We ran DFT-HSE06 on LiBa4B3N6 (space group Im-3m) and found that its calculated band gap E_g is 3.25 eV.

We ran DFT-HSE06 on Al3 Fe2 Mn1 (space group P4/mmm) (at 8 gigapascals) (remark: doubtful: the run may have ended in a false, metastable or unconverged electronic or spin state) and found that its net magnetic moment μ is 0.59 μB/atom.

When F4 K1 Sc1 (space group P4/mmm) is calculated with DD-PBE0, the calculated band gap E_g is 10.75 eV.

We ran v2-sregTM on SnCSi (space group P3m1) and found that its DOS near E_F (about ±0.2 eV) is 0.333 states/eV per atom.

When Pb1 S2 Sr1 (space group R-3m) is calculated with DFT-r2SCAN, the average volume per atom is 27.3 Å³/atom.

When Ca6 O2 Se3 (space group C2/m) is calculated with DFT (LDA), the average volume per atom is 21.5 Å³/atom.

We ran optB86b-vdW on Mn1 Pt2 (space group Immm) (remark: not the ground state) and found that its net magnetic moment μ is 1.21 μB/atom.

We ran DFT-PBEsol on Cu2 Ru1 Ti6 Zn3 (space group Cmmm) and found that its average volume per atom is 14.5 Å³/atom.

We ran HISS on Cs1 Mn1 O4 Rb2 (space group I-4) (with the lattice vectors of CsRb2ReO4) and found that its net magnetic moment μ is 0.25 μB/atom.

We ran LAK on Sr2LiSi (space group Amm2) (on the lattice of Sr2CuSi) and found that its DOS near E_F (about ±0.2 eV) is 0.680 states/eV per atom and its mean Fermi velocity ⟨v_F⟩ is 2.693 10⁵ m/s.

We ran DFT-r2SCAN on L21 LuCu2In and found that its DOS near E_F (about ±0.2 eV) is 0.316 states/eV per atom, its mean Fermi velocity ⟨v_F⟩ is 7.496 10⁵ m/s, its free-carrier plasma energy averaged over all directions is 5.339 eV and its orientation-averaged ρλ product is 13.39 10⁻¹⁶ Ω m².

When S4 Si1 Sn1 (space group I-4) is calculated with AM05, the calculated band gap E_g is 2.31 eV.

We ran PET-OMAD-S (machine-learned potential) on Ge1 Si1 Ta2 Zr2 (space group Imma) (+1% (001) biaxial strain) (remark: without LO-TO splitting) and found that its ω_max(Γ) is 338 cm⁻¹.

When Au2 F6 Ti1 (space group P-31m) is calculated with PET-MAD-S 1.6+D3(BJ) (machine-learned potential), the average volume per atom is 13.4 Å³/atom.

We ran DFT-PBEsol on La1 Rh1 Si1 (space group P4/nmm) and found that its average volume per atom is 20.4 Å³/atom.

We ran HISS on As1 Mg1 Na1 (space group P-6m2) and found that its calculated lowest direct bandgap is 1.516 eV.

When MgNi2Al (space group P4/mmm) (+1.5% uniaxial strain along [110]) is calculated with AM05, the DOS near E_F (about ±0.2 eV) is 0.534 states/eV per atom, the mean Fermi velocity ⟨v_F⟩ is 5.000 10⁵ m/s, the E_strained − E_unstrained is 1.084 meV atom⁻¹ and the uniaxial stress (tension positive) is 2.293 GPa.

When Cd2 Pb2 S5 Sn1 (space group R3m) (with the lattice vectors of Mg2Pb2SnS5) is calculated with DFT-r2SCAN, the lowest zone-centre optic mode frequency (negative when imaginary) is 38.18 cm⁻¹.

When SrCa2Ga (space group P4mm) is calculated with DFT-HSE06, the DOS near E_F (about ±0.2 eV) is 0.672 states/eV per atom and the mean Fermi velocity ⟨v_F⟩ is 3.824 10⁵ m/s.

When I6 K1 La1 Na2 (space group R3) (+1.5% (0001) biaxial strain) is calculated with DFT-PBEsol, the calculated lowest direct bandgap is 3.153 eV.

We ran DFT-r2SCAN on Ga2 Na2 O1 Se3 (space group C2) (+1% axial strain along [010] at fixed cross-section) and found that its calculated band gap E_g is 2.25 eV.

When Mg2CdPd3Zn2 (space group Immm) is calculated with SevenNet-0 (machine-learned potential), the formation energy per atom is -0.52 eV per atom.

We ran DFT-PBEsol on O9 Sr3 Ti2 Zr1 (space group P-3m1) (-2.4% (0001) biaxial strain) and found that its average volume per atom is 12.2 Å³/atom.

When Au2 Bi1 Ni3 (space group P-6m2) is calculated with DFT-r2SCAN, the crystallographic density D_x is 12.86 g/cm³, the mean NN distance is 2.568 Å, the lattice parameter a is 5.131 Å, the unit cell dimension c is 4.412 Å and the average Au-site bond length (6 nearest neighbors) is 2.603 Å.

We ran rVV10 on Mn1 S2 (space group P-3m1) and found that its DOS near E_F (about ±0.2 eV) is 0.341 states/eV per atom, its mean Fermi velocity ⟨v_F⟩ is 2.182 10⁵ m/s, its spin polarization near the Fermi level is -45.39 % and its maximum site-projected spin moment is 2.822 μB. In experiments on Mn1 S2 (pyrite, Pa-3), the ordered moment is 5 μB (for Mn).

We ran PET-MAD-S 1.6 (machine-learned potential) on O1 S3 Zn4 (space group P6_3mc) and found that its mixing enthalpy with respect to P63mc ZnO and P63mc ZnS is 51.31 meV atom⁻¹.

When Cs2 N2 Te1 (space group R-3m) is calculated with SCAN, the average volume per atom is 35.9 Å³/atom.

When rhombohedral S (space group R-3) (at 2 gigapascals) is calculated with SevenNet-l3i5+D3(BJ) (machine-learned potential) (remark: doubtful: it relaxed to a cell whose proportions differ from the given one's by over 8%), the average volume per atom is 19.7 Å³/atom. As measured, S (R-3) at ambient pressure has a volume of 23.56 Å³/atom (183 K, diffraction).

We ran DFT-HSE06 on Se1 Te3 Zn4 (space group R3m) and found that its effective mass of electrons is 0.14 m0.

We ran DFT-r2SCAN on Ge1 Si2 Sn1 (space group Cm) and found that its ρ(300 K) is 16.4 micro-ohm cm.

When C4 Si3 Ti1 (space group P3m1) is calculated with GFN1-xTB (tight binding), the average volume per atom is 11.3 Å³/atom.

When 2H-NbS2 (space group P63/mmc) (+3% uniaxial strain along [11-20]) is calculated with DFT (LDA), the lowest zone-centre optic mode frequency (negative when imaginary) is 42.29 cm⁻¹.